First-principles data

Formula; Space group; Method; Volume per atom [A^3/atom]; expt.
silver tantalum tungsten oxide AgTaWO₆; R3, no. 146; r2SCAN+rVV10; 13; -
ilmenite-type ZnTiO3; R-3; HSE; 10; -
TaV5C6; C2/m; GGA-PBEsol; 9; -
As2 Cr1 Cu1 S6; C2, no. 5; r2SCAN+rVV10; 20; -
As2 Te4 Zr5; R3̄m, no. 166; r2SCAN+rVV10; 24; -
As4 S1 Sc5; Immm, no. 71; r²SCAN; 20; -
palladium copper hydride PdCuH; P4/nmm, no. 129; r²SCAN; 10; -
CaCu3Ir4O12; Im-3; r²SCAN; 10; -
Nb2Te3; P21/m; r2SCAN+rVV10; 25; -
Ba24MnSn7O40; I-4; r²SCAN; 19; -
Ca3Al2TiSi3O13F2; P-1; r²SCAN; 11; -
BaAu3Ga2; Pnma; r²SCAN; 22; -
Sr2Mg(PO4)2; P21/c; r²SCAN; 13; -
As1 Ba8 Cr7 F40; P1, no. 1; r2SCAN+U; 14; -
RbErS2; R-3m; r2SCAN+rVV10; 26; volume 26.67 Å³/atom (293 K, diffraction)
olivine-type LiMgAsO₄; -; HSE; 11; -
D022 TaAl₃; -; r²SCAN; 16; volume 15.75 Å³/atom (293 K, diffraction)
CaMgP2Se6; R3; HSE06+D3; 24; -
yttrium copper gold antimonide Y₄Cu₂AuSb₈; P4̄m2, no. 115; r2SCAN+rVV10; 24; -
cubic SnTe; -; r2SCAN+rVV10; 32; volume 31.11 Å³/atom (diffraction)
KBa3Mg8(PO4)8; P-1; r2SCAN0; 15; -
TlYTe2; R-3m; r2SCAN+rVV10; 34; -
Ho2 I2 Se1; R3̄m, no. 166; r2SCAN+D4; 31; -
Cu2 Hg1 Si1 Te4; I4̄, no. 82; r2SCAN+rVV10; 28; -